Computed values

Compound & Symmetry & Theory & Result & measured \\
\hline
TiNbO$_4$ & Pc, No. 7 & r2SCAN+U & calculated least direct gap 1.14 eV & - \\
ordered Cs$_2$CdGe$_{0.5}$Si$_{0.5}$Te$_4$ & Cc, No. 9 & HSE06 & calculated least direct gap 1.33 eV & - \\
AlTa3O6 & P63/mcm & r2SCAN & calculated least direct gap 1.62 eV & - \\
Cs2TiCl6 & Fm-3m & r2SCAN+rVV10 & calculated least direct gap 2.54 eV; calculated band gap with spin-orbit coupling 2.50 eV & Cs2TiCl6 (Fm-3m): optical gap = 2.54 eV (film, optical absorption onset) \\